First-principles data

CaCu$_{4}$Li (Cmmm), Zr incorporated on the Ca sublattice (ZrCa), 25% zirconium, +0.5% biaxial epitaxial strain on (100), i.e. {11-20} referred to the hexagonal parent cell by PBEsol → mean density of states in a window of roughly ±0.4 eV centred on E$_{F}$ 0.495 states/eV per atom
ordered In$_{0.5}$Al$_{0.5}$P$_{0.5}$Sb$_{0.5}$ (Pmm2), neutral P-on-Al antisite defect (PAl), 32-atom simulation cell by WC → computed E$_{LUMO}$ − E$_{HOMO}$ 0.195 eV
BrCdI$_{3}$Sn (Cm), 2D slab, layer count 1 by rev-vdW-DF2 → nearest-neighbor distance averaged over all atoms 2.964 Å, separation of the outermost nuclei along the surface normal 3.741 Å, a-axis length 4.299 Å, lattice constant b 7.538 Å
ordered Hf$_{0.5}$Zr$_{0.5}$SeTe (P2/m), neutral Zr-site vacancy (VZr), 24-atom simulation cell by PBE+D3(BJ) → mean density of states in a window of roughly ±0.4 eV centred on E$_{F}$ 0.372 states/eV per atom
(110) FeGaMnPt surface (F$\bar{4}$3m), d$_{slab}$ = 6.3 Å by PBE → nearest-neighbor distance averaged over all atoms 2.559 Å, slab thickness d between the centres of the outermost atoms 4.545 Å, minimum nearest-neighbour distance 2.515 Å
(010) ordered Cd$_{0.75}$Hg$_{0.25}$Te surface (Cm), d$_{slab}$ = 6.9 Å by LDA (remark: doubtful: it includes the strain energy of another functional's geometry) → surface energy per unit area 0.35 J/m^2
(100) As$_{2}$In$_{3}$Sb surface (I$\bar{4}$m2), d$_{slab}$ = 8.9 Å by PW91 → electron affinity χ 3.86 eV
In4NP2As (R3m), (11-20) surface, 10.2 Å film by PBE → surface energy per unit area 0.36 J/m^2
HgI$_{6}$PdRb$_{2}$ (I4/mmm) by PET-OMat-S (machine-learned potential) → volume per atom 43.7 A^3/atom
C$_{3}$Hf$_{2}$Zr (P$\bar{3}$m1), Cl incorporated on the C sublattice (ClC) (next to 3 Hf and 3 Zr), on 1 of 12 sublattice sites by r2SCAN → a-axis length 3.326 Å, c-axis lattice parameter 8.163 Å, average distance from the impurity site to the 6 nearest atoms 2.521 Å, ΔV/V (per-atom volumes) 3.054 %
Al$_{3}$BN$_{4}$, 2D slab by PET-OMat-S (machine-learned potential) → formation energy from the elements -0.86 eV atom⁻¹
ordered GaP$_{0.5}$As$_{0.5}$ (Cm), neutral P-site vacancy (VP) (site 1 of 2), 32-atom simulation cell by PBE → computed widest band gap in the vicinity of the Fermi level 0.480 eV, computed E$_{LUMO}$ − E$_{HOMO}$ 0.000 eV [lab value: undoped GaP0.5As0.5 (alloy, F-43m): band gap 2.05 eV]
sodium hydrosulfide, thin (100)-oriented layer, ~11 Å thick, indexed on the ordered crystal's axes, outermost Na replaced by Ag by LDA → computed minimum vertical band gap 1.493 eV
copper gallium telluride (R$\bar{3}$m) by PBE → formation energy from the elements -0.11 eV atom⁻¹ [lab value: CuGaTe2 (I-42d): formation enthalpy -168.2 kJ/mol]
NaCrS2 (R-3m), Cl substituting for S, under -3% of biaxial strain in the (0001) plane, 1 in 14 by PBEsol → cell spin magnetic moment 20 μ_B, maximum local spin moment 2.509 μ_B
S$_{6}$Sn$_{2}$Ti (C2/m), 2D slab, 2-layer by PET-MAD-S 1.6+D3(BJ) (machine-learned potential) → cleaving energy 0.36 J/m^2
(11$\bar{2}$0) CoRh surface (R$\bar{3}$m), d$_{slab}$ = 3.9 Å by PBEsol → surface energy per unit area 2.67 J/m^2
Ca$_{5}$La$_{3}$Sr$_{6}$ (Pm) by PBEsol → mass density 3.119 g/cm3, nearest-neighbor distance averaged over all atoms 3.863 Å, a-axis length 6.884 Å, lattice constant b 3.893 Å, c-axis lattice parameter 22.81 Å, β angle of the conventional unit cell 95.39 °
IrTe2 (C2/m), (010) surface, 6.0 Å film by PBE → work function 4.87 eV [lab value: IrTe2 (P-3m1): work function 5.3 eV (single crystal, (001) face, 298 K, photoemission secondary-electron edge)]
(100) hafnium oxide surface (P4$_{2}$/nmc), d$_{slab}$ = 7.1 Å by PBE → computed band gap E$_{g}$ 3.75 eV [lab value: bulk HfO2 (phase not stated): band gap 5.8 eV (approximate)]
AlGa$_{3}$In$_{2}$N$_{6}$ (Cm) by LDA (remark: doubtful: it includes the strain energy of another functional's geometry) → mixing energy relative to AlIn$_{5}$N$_{6}$ and AlGa$_{5}$N$_{6}$ in the P31m structure 39.12 meV/atom
Co$_{2}$FeNi$_{3}$Pd$_{2}$ (Pm) by PBEsol → mean density of states in a window of roughly ±0.4 eV centred on E$_{F}$ 1.127 states/eV per atom, degree of spin polarisation around E$_{F}$ -62.50 %, maximum local spin moment 2.774 μ_B, mixing energy relative to FeCo$_{2}$Ni$_{5}$ and FeCo$_{2}$Pd$_{5}$ in the Pm structure 51.73 meV/atom
sodium metasilicate (Cmc2$_{1}$) by PBE → a-axis length 10.62 Å, lattice constant b 6.155 Å, c-axis lattice parameter 4.878 Å, mass density 2.542 g/cm3, nearest-neighbor distance averaged over all atoms 1.862 Å, average nearest-neighbor distance around Si (CN = 4) 1.656 Å [lab value: a = 10.43, b = 6.02, c = 4.81 Å (diffraction, on the paper's own axes), density 2.614 g/cm³]
ordered In$_{0.5}$Ga$_{0.5}$N (R3m), Se incorporated on the N sublattice (SeN) (next to 1 Ga and 3 In), on 1 of 14 sublattice sites by PBE → a-axis length 3.449 Å, c-axis lattice parameter 17.07 Å, average distance from the impurity site to the 4 nearest atoms 2.497 Å, ΔV/V (per-atom volumes) 5.825 %
CdTeMoO6 (P-421m) by r2SCAN+D3(BJ) → computed minimum vertical band gap 3.526 eV [lab value: band gap 3.59 eV (tetragonal)]
Ag$_{9}$In$_{2}$Sn (P2/m), neutral Ag-site vacancy (VAg) (site 2 of 4), 24-atom host supercell, chemical potentials taken from the elemental phases by PBEsol → ΔE$_{f}$ 0.63 eV
Al$_{5}$As$_{3}$GaSb$_{3}$ (Pm) by HSE06@PBE → computed band gap E$_{g}$ 1.19 eV
TbLaCo4 (F-43m), neutral La-on-Tb antisite, 24-atom cell, from the pure elements by PBEsol → ΔE$_{f}$ 0.49 eV
MoO3-II (P21/m), sheet, 1 layer by optB88-vdW → VBM depth below vacuum 8.53 eV [lab value: MoO3 (Pnma): ionisation energy 9.5 eV]
SnBiSbTe4 (R3m), sheet, 1 layer by r2SCAN+rVV10 (remark: doubtful) → electron affinity χ 4.29 eV
(010) GeSi$_{5}$W$_{3}$ surface (Fmm2), d$_{slab}$ = 20.7 Å by PBE → nearest-neighbor distance averaged over all atoms 2.576 Å, slab thickness d between the centres of the outermost atoms 18.59 Å, minimum nearest-neighbour distance 2.515 Å
δ-AuSn (P63/mmc), (10-10) surface, 3.8 Å film by PET-OMat-S (machine-learned potential) → surface energy per unit area 0.46 J/m^2